1. ferroelectric sodium nitrite, under biaxial strain of +1% in the (010) plane: PBEsol (remark: without LO-TO splitting) highest Γ-point phonon frequency 1341 1/cm [measured: unstrained NaNO2 (Imm2): highest zone-centre phonon 1327 cm⁻¹ (powder, Raman)]
2. MoNbTaC₂ (space group R3m): PBEsol bulk modulus K 290 GPa
3. MgGeN₂ (magnesium germanium nitride) (space group I4̄2d): PET-OMAD-S (machine-learned potential) average volume per atom 11.8 Å^3/atom
4. ordered RbO₃I₀.₅Br₀.₅ (space group R3m): rSCAN (remark: doubtful: it includes the strain energy of another functional's geometry) energy of mixing ΔE_mix (reference states: RbO₃Br and RbO₃I, both in space group R3m) 9.669 meV atom⁻¹
5. zincblende zinc sulfide (space group F4̄3m): HSE06@PBE computed lowest direct band-gap energy E_dir 3.401 eV [measured: band gap 3.54 eV (β, 300 K)]
6. wurtzite beryllium oxide (space group P6₃mc): HSE06 computed energy gap 9.52 eV [measured: band gap 10.6 eV (wurtzite)]
7. Al₃CuNi (space group P3m1): PET-OMat-S (machine-learned potential) c44 72.93 GPa, ν_VRH 0.231, longitudinal sound velocity vl (polycrystalline) 6.883 km s⁻¹, transverse acoustic velocity vT in polycrystalline form 4.071 km s⁻¹, θD from elastic constants 553.8 K
8. scheelite SrWO4 (space group I41/a): PBEsol density ρ 6.407 g/cm^3, mean nearest-neighbour distance 1.925 Å, a-axis lattice constant 5.419 Å, cell parameter along the c axis 11.85 Å, average distance from the Sr site to its 8 nearest neighbors 2.577 Å [measured: density 6.372 g/cm³ (tetragonal, X-ray), a = 5.417, c = 11.951 Å (scheelite)]
9. ordered W₀.₂₅Mo₀.₇₅ (space group P2/m): PBEsol E_form 0.00 eV atom⁻¹
10. Pd₅Ca (space group P6/mmm): PBEsol DOS within ~0.2 eV of EF 0.865 states/eV per atom, arithmetic mean of the Voigt and Reuss shear moduli 60.59 GPa, Hill Young's modulus EH 158.5 GPa, c11 205.5 GPa, c12 94.25 GPa, c13 94.44 GPa
11. Hf2ZrCN2 (space group P-3m1): PET-OMat-S (machine-learned potential) (remark: without LO-TO splitting) highest Γ-point phonon frequency 599 1/cm
12. Zr₂HfC₃ (space group I4/mmm): PET-OMAD-S (machine-learned potential) (remark: without LO-TO splitting) highest Γ-point phonon frequency 598 1/cm
13. Al₄Co (space group I4/m): PBEsol phonon-limited basal-plane resistivity at 300 K 20.45 μΩ cm, c-axis ρe-ph at 300 K 9.742 μΩ cm, λe-ph 0.324, electronic mean free path at T = 300 K 9.358 nm
14. WNbGe₄ (space group P4/mmm), in the VWGe₄ lattice: PBE DOS within ~0.2 eV of EF 0.294 states/eV per atom
15. Al₃Pt₂ (space group P3̄m1), under biaxial strain of +1.5% in the (0001) plane: PBEsol perpendicular strain ε⊥ along the (0001) normal -0.902 %
16. ordered Ta₀.₅Nb₀.₅C (space group P6̄m2): MACE-MPA-0 (machine-learned potential) E_form -0.22 eV atom⁻¹
17. marcasite-type OsAs₂: PET-OMAD-S (machine-learned potential) (remark: without LO-TO splitting) highest Γ-point phonon frequency 313 1/cm
18. AlRhRuTa (space group P4mm): PET-OMat-S (machine-learned potential) c44 89.98 GPa, ν_VRH 0.346, longitudinal sound velocity vl (polycrystalline) 5.148 km s⁻¹, transverse acoustic velocity vT in polycrystalline form 2.495 km s⁻¹, θD from elastic constants 339.7 K
19. SnPdMgAg (space group F4̄3m): LDA average volume per atom 16.9 Å^3/atom
20. hcp Zn (space group P63/mmc): PET-MAD-S 1.6 (machine-learned potential) (remark: doubtful: it relaxed to a cell whose proportions differ from the given one's by over 8%) average volume per atom 15.2 Å^3/atom [measured: volume 15.21 Å³/atom (diffraction)]
21. 2H-silver, +3% [11̄00] uniaxial strain: r2SCAN (remark: doubtful) elastic strain energy 4.719 meV atom⁻¹
22. β′-CdAg, +1.2% [111] uniaxial strain: PBEsol resistivity–mean free path product in the basal plane 9.064 10⁻¹⁶ Ω m², ρ × λ parallel to the c axis 8.622 10⁻¹⁶ Ω m², elastic strain energy 0.980 meV atom⁻¹, uniaxial stress (tension positive) 1.245 GPa
23. TiHf₂CN₂ (space group P3̄m1): PBEsol (remark: without LO-TO splitting) highest Γ-point phonon frequency 643 1/cm
24. AlB2-type scandium diboride (space group P6/mmm): PBEsol average volume per atom 9.9 Å^3/atom [measured: volume 10.08 Å³/atom (diffraction)]